## SbAs, film with its surfaces parallel to the (11-20) planes, ~10 Å thick
PBE results
work function Φ: 4.54 eV

## ScMo2Ga4 [I4/mmm], (101) surface, 12.3 Å film
PBE results
work function Φ: 4.67 eV

## VCr2O6 [P42/mnm], (001) surface plane, 12.8 Å slab
rSCAN results
work function Φ: 4.70 eV

## bcc Ta, (110) surface plane, 4.7 Å slab
r2SCAN results
work function Φ: 4.67 eV
experiment: work function = 4.8 eV (bcc, (110) face)

## NbWTe2S2, atomically thin sheet
r2SCAN results
work function Φ: 5.04 eV

## ordered Zr0.2Ti0.8N [I4/m], (001) surface plane, 4.3 Å slab
PBEsol results
work function Φ: 2.55 eV

## AgInSn [P3m1], (11-20) surface plane, 6.7 Å slab
LDA results
work function Φ: 4.13 eV

## γ-TiAl, (110) surface plane, 6.0 Å slab
PBE results
work function Φ: 4.05 eV

## NiAl, film with its surfaces parallel to the (110) planes, ~12 Å thick
PBEsol results
work function Φ: 4.85 eV

## D019 WCo3, (0001) surface plane, 8.2 Å slab
PBE results
work function Φ: 5.09 eV

## L12 FePd3, (111) surface plane, 6.6 Å slab
PBEsol results
work function Φ: 5.12 eV

## hexagonal close-packed Sr, (10-10) surface plane, 10.8 Å slab
r2SCAN results
work function Φ: 2.57 eV
experiment: Sr (fcc, Fm-3m): work function = 2.59 eV

## ZrTa2C3 [Pmmn], (010) surface, 9.1 Å film
r2SCAN results
work function Φ: 3.38 eV

## TiNbN2 [P3m1], (11-20) surface plane, 4.8 Å slab
PBE results
work function Φ: 3.46 eV

## Co3Pd [Pmmm], (110) surface plane, 4.1 Å slab
PBE results
work function Φ: 4.85 eV

## Ag3Sn [Pmmn], (100) surface, 9.6 Å film
PBEsol results
work function Φ: 4.52 eV